Computed values

tetragonal La2 O2 Si1 [I4/mmm] | r²SCAN+SOC | theoretical band gap 0.00 eV
monoclinic Pb2 S1 Sn1 Te2 [C2/m], C2/m order | PET-OMat-S (machine-learned potential) | E_form -0.39 eV/atom
WReS2Te2 [Cm] | HISS (remark: doubtful: the result may owe much to the strain of another method's geometry) | DOS within ~0.4 eV of EF 0.115 states/eV per atom
trigonal ordered In0.5Al0.5P0.5As0.5 [P3m1] | SevenNet-0 (machine-learned potential) | bulk modulus 65 GPa
Co3Zn4 [R-3m] | r2SCAN (remark: doubtful: the cells may differ in a second way, such as a distortion that only some of them made, so their differences needn't come from the stated change) | density 8.361 g/cm3 | average distance from each atom to its closest neighbor 2.468 angstrom | a 4.101 angstrom | lattice parameter c 17.93 angstrom | average distance from the Co site to its first coordination shell 2.627 angstrom
monoclinic Cs3 P1 S2 Se1 [Cc] | vdW-DF3-opt1 (remark: doubtful: it includes the strain energy of another functional's geometry) | relative energy taking the Cm atomic ordering with 67% unlike-species pairs as zero -0.593 meV/atom
tetragonal Ba1 Fe1 H1 O2 [P4/mmm], spins parallel | MS-B86bl | DOS within ~0.4 eV of EF 0.330 states/eV per atom | degree of spin polarisation around EF -36.32 % | maximum local spin moment 3.029 μ_B
monoclinic Ag2 Hg1 S2 Se2 Sn1 [Cm] | PBEsol | theoretical band gap 0.00 eV
orthorhombic ordered In0.75Al0.25P0.5As0.5 [Cmm2] | PET-OMat-S (machine-learned potential) | average volume per atom 26.4 Å³/atom
orthorhombic MgTiO3 (magnesium titanium trioxide) [Cmcm] | WC (remark: doubtful: it includes the strain energy of another functional's geometry) | E_form -3.04 eV/atom; vs measured: MgTiO3 (R-3): formation enthalpy -1570 kJ/mol, or -3.26 eV/atom (298 K, Kubaschewski's thermochemical tables)
Hf2S3Te [C2/m], +1% uniaxial strain along [010] | r²SCAN+D3(BJ) | a 25.18 angstrom | cell parameter along the b axis 3.742 angstrom | lattice parameter c 6.380 angstrom | density 6.545 g/cm3 | average distance from each atom to its closest neighbor 2.585 angstrom | shortest bond length from Hf to its first coordination sphere 2.523 angstrom
orthorhombic ordered ZrS1.5Se0.5 [Fmm2], at 4 GPa | r²SCAN+D3(BJ) | average volume per atom 18.0 Å³/atom
tetragonal In1 Lu5 Ru4 [P4/mmm], on the lattice of Sc5Ru4In | r²SCAN+SOC | DOS within ~0.2 eV of EF 0.531 states/eV per atom
Y3ZrAs4 [Cmmm] | HSE06 | DOS within ~0.2 eV of EF 0.212 states/eV per atom
tetragonal ordered InAu2Sb0.5P0.5 [I4/mmm] | PBEsol | average volume per atom 21.0 Å³/atom
monoclinic In2O3 (indium sesquioxide) [C2/m], at 10 GPa | MS2 | direction-averaged hole mass mh (harmonic mean) 1.181 m0